* CdCuGe (space group Ima2): DFT-PBEsol E_form 0.07 eV/atom
* InGaSb2 (space group Pmn2_1): DFT-PBEsol (remark: doubtful: it includes the strain energy of another functional's geometry) E_form -0.08 eV/atom
* Ni3Sn2S2 (space group R-3m): RPBE E_form -0.27 eV/atom
* AlTaTe4 (space group P2/m), atomically thin sheet, 1 layer: PET-OMAD-S (machine-learned potential) (remark: doubtful: it includes the strain energy of another functional's geometry) E_form -0.25 eV/atom
* Ga5P2N2As (space group Cm): PBE+D3(BJ) (remark: doubtful: it includes the strain energy of another functional's geometry) E_form -0.29 eV/atom
* FeCoB (space group Fmmm): DFT-PBE (remark: doubtful: it includes the strain energy of another functional's geometry) E_form -0.28 eV/atom
* CuTiO2 (space group R-3m): SevenNet-l3i5 (machine-learned potential) E_form -1.96 eV/atom
* Sb2OTe2 (space group C2/m): SevenNet-l3i5+D3(BJ) (machine-learned potential) E_form -0.48 eV/atom
* zincblende SiGe: DFT-r2SCAN E_form 0.01 eV/atom
* perovskite strontium stannate (space group Pnma): SevenNet-l3i5 (machine-learned potential) E_form -2.22 eV/atom
* Cs2SnBr2ClI3 (space group Fmm2): DFT-PBE E_form -1.23 eV/atom
* YbMg2SbBi (space group P3m1): SevenNet-0 (machine-learned potential) E_form -0.62 eV/atom
* Cd3ZnS2Se2 (space group R3m): PBE+D3 (remark: doubtful: it includes the strain energy of another functional's geometry) E_form -0.65 eV/atom
* C54-titanium disilicide: MACE-MPA-0 (machine-learned potential) E_form -0.56 eV/atom; vs experimental value: formation enthalpy -170.9 kJ/mol (powder, high-temperature calorimetry)
* NbWSi4 (space group Cmmm): DFT-PBEsol E_form -0.51 eV/atom
* BaNi2Bi2O8 (space group R-3): DFT-r2SCAN (remark: doubtful: it includes the strain energy of another functional's geometry) E_form -1.25 eV/atom
* TaGe2 (space group P6222): DFT-PBE (remark: doubtful: it includes the strain energy of another functional's geometry) E_form -0.16 eV/atom
* Hf2CN (space group C2/m): DFT (LDA) E_form -1.51 eV/atom
* I-copper tungsten sulfide, atomically thin sheet, 1 layer: SCAN (remark: doubtful: it includes the strain energy of another functional's geometry) E_form -0.52 eV/atom
* Nb4C3N (space group P-6m2): DFT-PBE E_form -0.46 eV/atom
* NbWS4 (space group Cm): PET-MAD-S 1.6 (machine-learned potential) (remark: doubtful: it includes the strain energy of another functional's geometry) E_form -1.08 eV/atom
* Ba2ZrTiO6 (space group Fm-3m): DFT-PBEsol E_form -3.34 eV/atom
* magnesium oxide: DFT-PBE E_form -2.73 eV/atom; vs experimental value: formation enthalpy -602 kJ/mol (298 K)
* Ga2TeSe (space group P3m1), atomically thin sheet, 1 layer: PET-OMat-S+D3(BJ) (machine-learned potential) E_form -0.34 eV/atom
* HfTi2Nb3C5N (space group Cm): PW91 (remark: doubtful: it includes the strain energy of another functional's geometry) E_form -0.92 eV/atom
* MgZnO2 (space group P3m1): SevenNet-0+D3(BJ) (machine-learned potential) E_form -2.12 eV/atom
* Sc2InAl3N6 (space group P31m): DFT (LDA) (remark: doubtful: it includes the strain energy of another functional's geometry) E_form -1.50 eV/atom
* AgLiS (space group Cmcm): DFT (LDA) E_form -0.66 eV/atom
* Al2In2Sb3As (space group Cmm2): MACE-MPA-0 (machine-learned potential) E_form -0.18 eV/atom
* L12 LaPd3 (space group Pm-3m): DFT-r2SCAN E_form -0.83 eV/atom
* VSn2SSe5 (space group Cm), atomically thin sheet, 1 layer: PET-OMAD-S (machine-learned potential) (remark: doubtful: it includes the strain energy of another functional's geometry) E_form -0.43 eV/atom
* In3AlS6 (space group R3): PET-OMat-S+D3(BJ) (machine-learned potential) E_form -0.78 eV/atom